First-principles data

At the r2SCAN meta-GGA level, the Hf$_3$C$_2$N (010) surface (Immm, No. 71) shows a surface energy σ of 1.76 J/m^2.
At the HSE06 hybrid DFT level, Cu$_3$Au$_3$Ta$_2$Se$_8$ (R3m, No. 160) shows a formation energy per atom of -0.50 eV/atom.
According to Meep, on r2SCAN, SrOs3RhB4 (I-4) has a wire-grid extinction ratio (ER) at λ = 365 nm of 28.2 dB and an optical transmission through the wire-grid polarizer (WGP) at 365 nm of 66 %.
According to r2SCAN+rVV10, KInSe (Pmn2$_1$, No. 31) has a shear modulus G of 9 GPa and a modulus of elasticity of 24 GPa.
According to r2SCAN meta-GGA, CaB$_2$C$_{14}$ (Cmm2, No. 35) has a formation energy per atom of -0.09 eV/atom.
At the r2SCAN meta-GGA level, the Fe$_3$Ni$_3$B$_2$ (11$\bar{1}$) surface (P2$_1$, No. 4) shows a surface energy σ of 2.48 J/m^2.
At the AMSET without the carriers' screening of phonons (r2SCAN's bands fitted to HSE06's, with spin-orbit coupling) level, Cu2MgIn2S5 (Cm) shows a POP share of the total electron scattering rate at 600 K (pure crystal) of 95 %, a best-to-worst-axis S²σ ratio at 600 K from AMSET, at the electron concentration that maximizes the best-axis S²σ of 1.2, a maximum n-type power factor along the best axis at 600 K (AMSET) of 5.8 μW/(cm K²), an AMSET n-type conductivity at 600 K for n = 10¹⁹ cm⁻³ of 142 S/cm and an AMSET-calculated mobility at 600 K for an electron concentration of 10¹⁹ cm⁻³ of 89 cm²/(V s).
According to Boltzmann equation in r2SCAN+rVV10, KTl$_3$Te$_2$SeS (P2$_1$, No. 4) (temperature: 300) has a r2SCAN BTE lattice thermal conductivity at 300 K, averaged over x, y and z of 0.35 W m-1 K-1, a 300 K lattice thermal conductivity (LTC) in the lowest-κ direction from r2SCAN Boltzmann transport calculations of 0.22 W m-1 K-1, a lattice thermal conductivity anisotropy ratio κ$_{max}$/κ$_{min}$ at 300 K (BTE, r2SCAN) of 2.52, an average relative linewidth ⟨Γ/ω⟩ at 300 K from the r2SCAN phonon Boltzmann equation of 7.53 % and a coherence fraction κ$_C$/(κ$_P$ + κ$_C$) at 300 K from r2SCAN BTE calculations of 28.35 %.
At the r2SCAN meta-GGA level, Sr3CaAl2Ir2SbAsO6 (P4mm) shows an average volume per atom of 15.2 Å³ per atom.
According to r2SCAN meta-GGA, the SrLa$_4$Pb$_2$GeBi (021) surface (C2/m, No. 12) has a surface energy σ of 0.86 J/m^2.
At the G0W0@r2SCAN level, Rb$_4$SnO$_4$ (I4$_1$/acd, No. 142) shows a minimum over k of E$_c$(k) − E$_v$(k) in r2SCAN-based G0W0 of 4.60 eV and a minimum direct gap minus fundamental gap from G0W0 on top of r2SCAN of 0.00 eV.
According to r2SCAN+rVV10, from the Fermi surface, CuMg$_2$Se$_6$ (Pnnm, No. 58) has a direction-averaged plasma frequency of 1.98 eV.
According to r2SCAN+rVV10, the CsIn$_2$Sb$_2$ (10$\bar{1}$2) surface (P$\bar{3}$m1, No. 164) (remark: perhaps lowered by a distortion) has a surface energy σ of 0.37 J/m^2.
According to r2SCAN meta-GGA, CaBi3Ge3As5O24 (P3) has a shear modulus G of 74 GPa and a modulus of elasticity of 191 GPa.
At the r2SCAN meta-GGA level, the (100) surface of Nb3CN (Fddd) shows a vacuum work function of 3.61 eV.
According to Boltzmann equation in r2SCAN+rVV10, PdSnS$_4$ (R$\bar{3}$m, No. 166) (temperature: 300) has an isotropically averaged lattice contribution to the thermal conductivity at 300 K (vdW-corrected r2SCAN) of 34.4 W m-1 K-1, an average relative linewidth ⟨Γ/ω⟩ at 300 K from the r2SCAN phonon Boltzmann equation of 0.90 % and a coherence fraction κ$_C$/(κ$_P$ + κ$_C$) at 300 K from r2SCAN BTE calculations of 0.00 %.
According to r2SCAN meta-GGA, the Ti$_4$CO$_2$ (010) surface (Cmmm, No. 65) has a surface energy σ of 1.62 J/m^2.
At the r2SCAN meta-GGA level, the Sr$_3$Ca$_2$YAlSn$_5$O$_{18}$ (001) surface (P2$_1$, No. 4) shows a surface energy σ of 1.29 J/m^2.
At the Meep, on r2SCAN level, TaPtGa (P6$_3$/mmc, No. 194) shows a wire-grid extinction ratio (ER) at λ = 365 nm of 28.2 dB and an optical transmission through the wire-grid polarizer (WGP) at 365 nm of 65 %.
At the DD-r2SCANH level, Al3SiP2ON7 (Pm) shows a lowest direct band-to-band transition energy minus band gap in DD-r2SCANH of 0.02 eV.
According to r2SCAN meta-GGA, Sc$_3$AsSe (P2$_1$/m, No. 11) has a mass density of 4.40 g cm⁻³, an energy above the lowest-energy combination of other phases of 77 meV per atom, an atomisation energy per atom of 4.83 eV/atom and an electronic density of states at the Fermi level N(E$_F$) of 0.53 per eV per atom.
According to r2SCAN+U, CsMo3O8 (P-3m1) has a shear modulus G of 18 GPa and a modulus of elasticity of 44 GPa.
At the HSE06 hybrid DFT level, Bi2TeS2 (R3m) shows a computed energy band gap of 1.16 eV.
At the r2SCAN meta-GGA level, MgSc$_5$O$_8$ (F$\bar{4}$3m, No. 216) shows an electrical resistivity of a square nanowire 8 nm wide at 300 K (r2SCAN) of 87.2 μΩ cm.
At the r2SCANh level, hexagonal ZnTiO$_3$ shows an ion-clamped dielectric constant of 4.95, a frequency of the lowest-lying optic mode at the zone centre of 140 cm^-1 and an ω$_{max}$(Γ) with LO–TO splitting of 786 cm^-1.
At the r2SCAN meta-GGA level, Ta$_3$SiN$_4$ (Pm$\bar{3}$m, No. 221) shows a formation energy per atom of -0.53 eV/atom.
At the r2SCAN meta-GGA level, KNa$_3$Ta$_4$Si$_8$O$_{28}$ (P1, No. 1) shows a magnetization M of 0.00 μ_B/atom.
According to r2SCAN+U, the CaMnAlF$_7$ (011) surface (P2/m, No. 10) has an ionization energy of 5.95 eV.
At the r2SCAN+rVV10 level, ScNb4Te4 (I4/m) shows a mass density of 7.71 g cm⁻³, an energy above the lowest-energy combination of other phases of 174 meV per atom, an atomisation energy per atom of 5.11 eV/atom and an electronic density of states at the Fermi level N(E$_F$) of 0.49 per eV per atom.
At the HSE06 hybrid DFT level, ZnO$_2$ (Pa$\bar{3}$, No. 205) shows a computed energy band gap of 4.52 eV. Measurements on ZnO2 (Pa-3) find a band gap of 4.6 eV (nanostructure, optical absorption).
At the r2SCAN+rVV10 level, TiNBr (P4/nmm) shows a magnetization M of 0.00 μ_B/atom.
At the r2SCAN+rVV10 level, the SrCaAg$_2$As$_2$ (0001) surface (P$\bar{3}$m1, No. 164) shows a surface energy σ of 1.03 J/m^2.